Simulation summary

With HSE, we obtain for Li4NI (R-3m, no. 166) a calculated maximum gap around the Fermi energy of 2.655 eV and a calculated E_gap (HOMO-LUMO) of 2.655 eV.
Calculations on vanadium replacing Zr in Ba2ZrTiO6 (Fm-3m, no. 225) (1/4 substitution) with PBE0 (remark: doubtful) yield a calculated maximum gap around the Fermi energy of 3.286 eV. Measurements on undoped Ba2ZrTiO6 (alloy, Pm-3m) find a band gap of 3.3 eV (diffuse reflectance).